r²SCAN gives Na3In3Se2S4 in C2/m, no. 12 a ΔEf of -1.07 eV/atom.
HSE12 gives ZrNbSn2Sb2 in P4mm, no. 99 a bulk modulus B0 of 111 GPa.
BLYP+D3(BJ) gives Rb2NaInF6 in I4/m, no. 87 (+3.6% (110) biaxial strain) (remark: doubtful) an energy relative to the unstrained structure of 10.23 meV atom⁻¹ and an average in-plane stress (tensile positive) of 2.548 GPa.
r²SCAN predicts that BaSr4Mg in P4/mmm, no. 123 has a density of electronic states g(E) within roughly 0.4 eV on either side of the Fermi level of 1.243 states/eV per atom and a highest zone-center phonon frequency of the computed cell of 165.4 cm-1.
HSE gives HfZrPtSe6 in P3m1, no. 156 (+0.5% (0001) biaxial strain) a calculated bandgap of 0.56 eV.
HSE06+D3(BJ) predicts that H2AlBr5 in P1, no. 1 has a volume per atom of 26.9 Å^3/atom.
r²SCAN+rVV10 predicts that GeBi2Te4 in R-3m, no. 166 (uniaxial strain ε = +1.5% along [1-100]) has a calculated min. direct gap of 0.765 eV. In the lab, unstrained GeBi2Te4 (trigonal, R-3m) shows a band gap of 0.19 eV.
SevenNet-0 (machine-learned potential) gives thortveitite-type lutetium disilicate a volume per atom of 12.7 Å^3/atom. Experimentally, it has a volume of 12.51 Å³/atom (293 K, diffraction).
BEEF-vdW predicts that TiSe2Br2 in C2/m has a volume per atom of 28.4 Å^3/atom.
r²SCAN+rVV10 predicts that CaCoOS in Cmc2_1, no. 36 (sheared by +3% between the [010] and [100] axes) has a net spin moment of 0.00 μ_B/atom.
r²SCAN predicts that Sr2Au3Ge in R-3m (-0.75% biaxial strain in the (0001) plane) has an a of 5.800 Å, a lattice constant c of 13.89 Å, a calculated density of 10.32 g/cm³, a mean nearest-neighbor separation of 3.015 Å, a smallest first-neighbour distance of gold of 2.858 Å and a distance from gold to the furthest atom in its first coordination sphere of 3.390 Å.
HSEsol predicts that Cu4SnGeS6 in Cm, no. 8 has a calculated bandgap of 0.56 eV.
HSE gives Sc2N in I4_1/amd, no. 141 a ΔEf of -1.35 eV/atom.
WC predicts that BaGeO3 (barium metagermanate) in R-3, no. 148 (+1% (11-20) biaxial strain) has a calculated bandgap of 3.31 eV.
TASK predicts that CoNiTe2O2 in P4mm has a net spin moment of 0.54 μ_B/atom.
PBEsol+D3 gives CaInLaGa in F-43m, no. 216 a lowest zone-center optical phonon frequency (negative if imaginary) of 99.17 cm-1.
r²SCAN+D3(BJ)-ATM predicts that cristobalite-type germanium oxide in P4_12_12, no. 92 (under biaxial strain of +3% in the (110) plane, other dimensions fixed) has a static k value of 5.2. Measurements on unstrained GeO2 (P42/mnm) find a static permittivity of 14.5 (single crystal, in the basal plane, infrared reflectance).
optB86b-vdW gives MgHg2Te3 in Cmc21 a calculated bandgap of 0.25 eV.
GGA-PBEsol gives MgZr3N in Pmmm a ΔEf of -0.79 eV/atom.
r²SCAN gives CrMoSi3C5 in R3m a net spin moment of 0.21 μ_B/atom.
r²SCAN gives Al3N2As in Cm, no. 8 a ΔEf of -0.84 eV/atom.
PBEsol+DMFT gives Zr2VFe3 in R-3m, no. 166 a maximum dynamically screened moment of a d shell in the paramagnetic state of 0.783 μB, a maximum instantaneous local moment of a d shell of 1.985 μB and a quasiparticle mass renormalisation of 1.877.
r²SCAN predicts that Nb5Pt in Cmmm, no. 65 has a lowest zone-center optical phonon frequency (negative if imaginary) of 89.77 cm-1.
PBEsol+DMFT gives Sc2Co2Al in Immm, no. 71 a maximum dynamically screened moment of a d shell in the paramagnetic state of 0.161 μB, a maximum instantaneous local moment of a d shell of 1.402 μB and a quasiparticle mass renormalisation of 1.221.
SG4 gives LuFClI in R3m, no. 160 an electron effective mass of 0.68 m_0.
AM05 gives gamma-caesium lead iodide a calculated min. direct gap of 2.549 eV.
DD-PBE0 predicts that wurtzite MgSe in P63mc (+0.75% uniaxial strain along [11-20]) has a calculated bandgap of 4.04 eV. Experiment gives unstrained MgSe (zinc blende, F-43m) a band gap of 4.05 eV (300 K).
DFT-LDA gives Li3PTeSe3 in Cm, no. 8 a volume per atom of 22.9 Å^3/atom.
DFT-LDA gives LiSiNO in Pmmn, no. 59 a calculated min. direct gap of 4.043 eV.
optB88-vdW gives Na2PdH6 in Fm-3m, no. 225 (uniaxial strain ε = +1% along [001]) a volume per atom of 10.8 Å^3/atom.
GGA-PBEsol predicts that LiNO3 (lithium nitrate) in R-3c, no. 167 has a lowest zone-center optical phonon frequency (negative if imaginary) of 132.5 cm-1.
r²SCAN+rVV10 predicts that ZrCo5 in F-43m, no. 216 has a net spin moment of 1.27 μ_B/atom.